First-principles data

Q: What does HSE06@PBE give for AlB2P3 (Cmcm)?
A: The calculated smallest valence-to-conduction band gap at the same k-point is 1.325 eV.

Task: estimate the r2SCAN result for GeSi5N8 (Pm) (+1.5% biaxial strain in the (001) plane, other dimensions held).
Answer: calculated smallest valence-to-conduction band gap at the same k-point 4.335 eV

Experiment gives CaTiO3 (orthorhombic perovskite, Pnma) a smallest direct gap of 3.5 eV (Gamma-Gamma, approximate).
Task: estimate the GW (G0W0@PBE) result for calcium titanate (Pm-3m).
Answer: calculated smallest valence-to-conduction band gap at the same k-point 3.834 eV

Q: What does r2SCAN give for ZrHf3O8 (P2/m)?
A: The calculated smallest valence-to-conduction band gap at the same k-point is 4.328 eV.

Q: What does HSEsol give for a sheet of SnSe?
A: The calculated smallest valence-to-conduction band gap at the same k-point is 1.324 eV.

Task: estimate the HSE06@PBE result for HfWO5 (Pmn21) (+2% biaxial strain in the (010) plane).
Answer: calculated smallest valence-to-conduction band gap at the same k-point 2.561 eV

Task: estimate the RPBE result for W3MoSe8 (P-6m2).
Answer: calculated smallest valence-to-conduction band gap at the same k-point 1.118 eV

Task: estimate the PBEsol result for BaAl2ZrO6 (P4/mmm).
Answer: calculated smallest valence-to-conduction band gap at the same k-point 2.129 eV

Q: What does PBEsol give for KLi3H8N4 (I-4)?
A: The calculated smallest valence-to-conduction band gap at the same k-point is 2.352 eV.

Q: What does B3LYP give for lanthanum yttrium oxide (P3m1)?
A: The calculated smallest valence-to-conduction band gap at the same k-point is 6.370 eV.

Q: What does HSE06 give for Sn2ZrTiO6 (P4/mmm) (on the lattice of Pb2ZrTiO6)?
A: The calculated smallest valence-to-conduction band gap at the same k-point is 2.503 eV.

Experimentally, unstrained LiGaO2 (Pna21) has a band gap of 5.6 eV (powder, optical band gap).
Task: estimate the PBE0@PBE result for LiGaO2 (R-3m) (on the lattice of LiInO2).
Answer: calculated smallest valence-to-conduction band gap at the same k-point 4.465 eV

In the lab, BiNbO4 (P-1) shows an optical gap of 3.36 eV (at an unstated temperature, by diffuse reflectance, on a polycrystal).
Q: What does r2SCAN give for bismuth niobate (I-4m2) (at 20 GPa)?
A: The calculated smallest valence-to-conduction band gap at the same k-point is 1.760 eV.

Task: estimate the PBEsol+D3(BJ) result for Ga6PAs5 (P3m1) (on the lattice of Al6PAs5).
Answer: calculated smallest valence-to-conduction band gap at the same k-point 0.493 eV

As measured, unstrained In2S3 (β, I41/amd) has a smallest direct gap of 2.03 eV (300 K, optical).
Task: estimate the PBE+D3(BJ) result for indium(III) sulfide (R-3m) (-0.75% biaxial strain in the (0001) plane).
Answer: calculated smallest valence-to-conduction band gap at the same k-point 0.959 eV

When ScNbO4 (P2/c) is measured, the optical gap is 4.8 eV (from a fit with excitons, not a Tauc plot, at room temperature, by diffuse reflectance, on a powder).
Q: What does PBE give for scandium niobate (P-4m2) (at 10 GPa)?
A: The calculated smallest valence-to-conduction band gap at the same k-point is 2.329 eV.

Experiment gives unstrained Ba2YTaO6 (Fm-3m) a band gap of 4.6 eV (powder, diffuse reflectance).
Task: estimate the GW (G0W0@PBE) result for double perovskite barium yttrium tantalate (Fm-3m) (+2% uniaxial strain along [110]).
Answer: calculated smallest valence-to-conduction band gap at the same k-point 4.672 eV

Task: estimate the GW (G0W0@PBE) result for InAlSb2 (P-4m2).
Answer: calculated smallest valence-to-conduction band gap at the same k-point 1.105 eV

Task: estimate the rev-vdW-DF2 result for B6N5P (Amm2).
Answer: calculated smallest valence-to-conduction band gap at the same k-point 1.151 eV

In experiments on unstrained FeSi (cubic FeSi (B20), P213), the smallest direct gap is 0.07 eV (single crystal, 7 K, spectroscopic ellipsometry).
Task: estimate the GW (G0W0@PBE) result for B20 iron monosilicide (-3% uniaxial strain along [001]) (remark: doubtful: the step to a band edge, which was taken from another method's bands, may not hold here).
Answer: calculated smallest valence-to-conduction band gap at the same k-point 0.156 eV

Q: What does PBE give for a 2D form of TaRhS4?
A: The calculated smallest valence-to-conduction band gap at the same k-point is 0.517 eV.

Q: What does HSE06@PBE give for alpha-sodium aluminate (R-3m) (-2.4% biaxial strain in the (0001) plane)?
A: The calculated smallest valence-to-conduction band gap at the same k-point is 6.716 eV.

Q: What does PBEsol give for Ca4HfO6 (R-3c)?
A: The calculated smallest valence-to-conduction band gap at the same k-point is 3.674 eV.

Task: estimate the HSE06@PBE result for GaB3N2P2 (Pmm2).
Answer: calculated smallest valence-to-conduction band gap at the same k-point 2.223 eV